First-principles data

r2SCAN run on InF3 (space group R-3c) finished: atomic volume = 15 Å³/atom [experimental value: volume 15.19 Å³/atom (diffraction)]
PBEsol+SOC run on tetragonal HfO₂ finished: average electron effective mass = 0.88 m_0
LDA run on Sr3CdF8 (space group Pm-3m) finished: average electron effective mass = 0.56 m_0
PBE run on ordered Si₀.₅Ge₀.₅ (space group P3m1, No. 156), (0001)-plane biaxial strain: +0.75% finished: theoretical direct band gap = 0.872 eV
PBEsol run on N₃NbTaTi (space group P6̄2c, No. 190) finished: average DOS within approximately ±0.4 eV of the Fermi level = 0.254 states/eV per atom, ΔE vs. P6̄ order = -10.33 meV atom⁻¹
PET-OMat-S (machine-learned potential) run on AlPt₃ (space group Pm3̄m, No. 221), under biaxial strain of +1.6% in the (001) plane, other dimensions fixed finished: strain energy = 10.52 meV atom⁻¹, average in-plane stress (tensile positive) = 6.506 GPa
r2SCAN run on BaOSZn (space group Cmcm, No. 63), -3% [100] uniaxial strain finished: unit-cell parameter a = 3.835 angstrom, b = 13.12 angstrom, c-axis length = 6.131 angstrom, D_calc = 5.398 g/cc, mean nearest-neighbour (NN) spacing = 2.276 angstrom, shortest S–neighbor distance in the first coordination shell = 2.299 angstrom [experimental value: BaOSZn (Cmcm): a = 3.962, b = 12.854, c = 6.117 Å (240 K, diffraction, on the paper's own axes)]
LAK run on Ca₂O₆SbTi (space group P4/mmm, No. 123) (remark: doubtful: it includes the strain energy of another functional's geometry) finished: ΔH_f = -2.7 eV/atom
MACE-MPA-0 (machine-learned potential) run on OTe₂Y₂ (space group P6̄m2, No. 187) finished: lowest zone-centre optic mode frequency (negative when imaginary) = 13.32 1/cm
PBEsol run on stannite Cu₂GeS₄Zn finished: atomic volume = 18 Å³/atom
PBE run on ordered Sc₀.₇₅In₀.₂₅N (space group C2/m, No. 12) finished: shortest In–neighbor distance in the first coordination shell = 2.337 angstrom, maximum distance from In to its first-shell neighbors = 2.346 angstrom
rev-vdW-DF2 run on Se₃Sn₂Zn (space group I4/mmm, No. 139) finished: average DOS within approximately ±0.2 eV of the Fermi level = 0.101 states/eV per atom
r2SCAN run on ordered Sn₀.₂Si₀.₈C (space group P3m1, No. 156) finished: atomic volume = 11 Å³/atom
TPSS run on BaNi₂O₈Sb₂ (space group R3, No. 146) finished: average electron effective mass = 0.37 m_0
HSE06@PBE run on AlBPSb (space group R3m, No. 160), using the GaBPSb cell parameters finished: theoretical direct band gap = 2.084 eV
PBE run on MnNbO₄ (space group Cmmm, No. 65) (remark: not the ground state) finished: D_calc = 5.021 g/cc, mean nearest-neighbour (NN) spacing = 1.965 angstrom, unit-cell parameter a = 6.553 angstrom, b = 7.158 angstrom, c-axis length = 2.987 angstrom, mean distance d_avg of the 6 nearest atoms from the Mn site = 2.055 angstrom [experimental value: MnNbO4 (rutile, P42/mnm): density 5.02 g/cm³ (293 K, pycnometry)]
PBE run on ScInO3 (space group R-3c) finished: average electron effective mass = 0.34 m_0
PBE run on zincblende SeZn (space group F4̄3m, No. 216), +2% [111] uniaxial strain finished: theoretical band-gap energy = 1.1 eV [experimental value: unstrained SeZn (F-43m): band gap 2.58 eV (298 K, direct)]
SCAN run on PbGeSi2O8 (space group P3m1) finished: average electron effective mass = 0.61 m_0
PBE+D3(BJ) run on I₂O₂SrZr (space group P4mm, No. 99) (remark: without LO-TO splitting) finished: highest phonon wavenumber at q = 0 (without LO–TO splitting) = 490 1/cm
PBEsol run on K₃O₈Ta (space group I4̄2m, No. 121), (001)-plane biaxial strain: -1.5% finished: lowest zone-centre optic mode frequency (negative when imaginary) = 23.62 1/cm, direction-averaged optical dielectric constant = 2.763, zero-frequency electronic refractive index (directional average) = 1.662, refractive index difference n_e − n_o = 0.011
PBE run on AlAsPSb (space group P3m1, No. 156) (remark: doubtful: it includes the strain energy of another functional's geometry) finished: ΔH_f = -0.1 eV/atom
PBEsol run on Al₂N₃Sc (space group P6₃mc, No. 186), [11̄00]–[112̄0] shear strain: +3.38% (remark: without LO-TO splitting) finished: highest phonon wavenumber at q = 0 (without LO–TO splitting) = 809 1/cm
PBEsol run on Al₂CuIr (space group P6₃mc, No. 186), +2.4% [11̄00] uniaxial strain finished: strain averaged over the two transverse directions = -0.665 %
PBE+D3 run on ordered Al₀.₅In₀.₅GaS₃ (space group R3, No. 146), -1.5% [112̄0] uniaxial strain finished: atomic volume = 19 Å³/atom
revPBE run on Cu₅In₃O₄ (space group Cm, No. 8) (remark: doubtful: it includes the strain energy of another functional's geometry) finished: ΔH_f = -0.3 eV/atom
PBEsol run on AgCrSe₂ (space group R3m, No. 160) finished: D_calc = 6.518 g/cc, mean nearest-neighbour (NN) spacing = 2.506 angstrom, unit-cell parameter a = 3.683 angstrom, c-axis length = 20.68 angstrom, mean distance between the Se site and its first-shell neighbors = 2.577 angstrom [experimental value: a = 3.68, c = 21.217 Å (powder X-ray diffraction)]
PBEsol run on C11b NbSi₂ finished: elastic stiffness coefficient c13 = 102.0 GPa, elastic stiffness coefficient c33 = 414.3 GPa, elastic stiffness coefficient c44 = 191.2 GPa, ν (Hill average) = 0.194, aggregate compressional wave velocity V_P = 8.080 km s⁻¹, polycrystalline shear wave velocity = 4.978 km s⁻¹ [experimental value: NbSi2 (P6222): Poisson's ratio 0.183 (single crystal, resonant ultrasound spectroscopy)]
HSE06@PBE run on HfSSe, sheet, under an in-plane biaxial strain of +0.5% finished: theoretical band-gap energy = 1.6 eV
r2SCAN run on FeNiPdPt (space group Pmmm, No. 47) finished: average DOS within approximately ±0.2 eV of the Fermi level = 0.629 states/eV per atom, Fermi velocity averaged over the Fermi surface = 3.706 10⁵ m/s, spin polarization P close to the Fermi level = -58.93 %, maximum spin magnetic moment on a single atom = 3.453 Bohr magnetons
GFN1-xTB (tight binding) run on Mo₃S₈V (space group Imm2, No. 44), [100]–[001] shear strain: +3% finished: average DOS within approximately ±0.4 eV of the Fermi level = 0.419 states/eV per atom
PBE run on B₂Fe₅Si (space group I4/mcm, No. 140) finished: net spin moment = 1.1 μB per atom [experimental value: saturation moment per atom 1.169 μB (tetragonal Cr5B3-type, powder, 10 K, M(H) magnetisation)]